HfTi3O8 (space group P2) by SevenNet-0 (machine-learned potential) -> mean atomic volume 11.0 Å^3/atom
hexagonal nickel monosulfide, +2.4% biaxial strain parallel to (112̄0), zero out-of-plane strain by PBEsol (remark: without LO-TO splitting) -> maximum zone-center phonon frequency (no LO-TO splitting) 263 1/cm [experimental value: unstrained NiS (R3m): highest zone-centre phonon 370 cm⁻¹ (Raman)]
GeSiSb2Cl2 (space group Pmm2), on the lattice of GeSiAs2Cl2 by r2SCAN+D3(BJ) (remark: doubtful) -> D(E) averaged from about 0.2 eV below to about 0.2 eV above EF 0.402 states/eV per atom
Ag₂LiScCl₆ (space group Fm3̄m), under an applied pressure of 3 GPa by PBE -> mean atomic volume 22.0 Å^3/atom
scandium tantalate (space group Pnc2), under uniaxial strain of -0.8% in the [001] direction by PBEsol -> calculated energy gap 3.61 eV
Sc₂MnO₃S (space group P6̄m2) by PBEsol -> net magnetic moment μ 0.67 μ_B/atom
trigonal selenium (space group P3₁21) by optB88-vdW (remark: doubtful: it relaxed to a cell whose proportions differ from the given one's by over 8%) -> calculated Eg^dir 0.638 eV [experimental value: smallest direct gap 1.95 eV (at an unstated temperature)]
Sb2S3 (space group R-3m), -0.75% biaxial strain in the (0001) plane by r2SCAN+D4 -> calculated energy gap 0.61 eV [experimental value: unstrained Sb2S3 (Pnma): band gap 1.78 eV (298 K, direct)]
In5GaBi6 (space group P-4m2), -1.5% biaxial strain in the (100) plane by PBEsol -> c-axis lattice parameter 14.25 Å, theoretical density 9.354 g/cm³, average nearest-neighbor distance ⟨dNN⟩ 3.065 Å, shortest center-to-vertex distance in the Ga coordination polyhedron 3.012 Å, longest Ga bond length in the first coordination shell 3.053 Å, (100) out-of-plane strain 1.570 %
Sr2FeB2O6 (space group P21/c) by PBE+U -> mean atomic volume 13.2 Å^3/atom
HfSnS₄, atomically thin sheet by PBEsol -> calculated energy gap 0.28 eV
ordered W₀.₂₅Mo₀.₇₅S₁.₅Se₀.₅ (space group Pm), under uniaxial strain of +1% in the [010] direction by GFN1-xTB (tight binding) (remark: doubtful: it relaxed to a cell whose proportions differ from the given one's by over 8%) -> mean atomic volume 18.1 Å^3/atom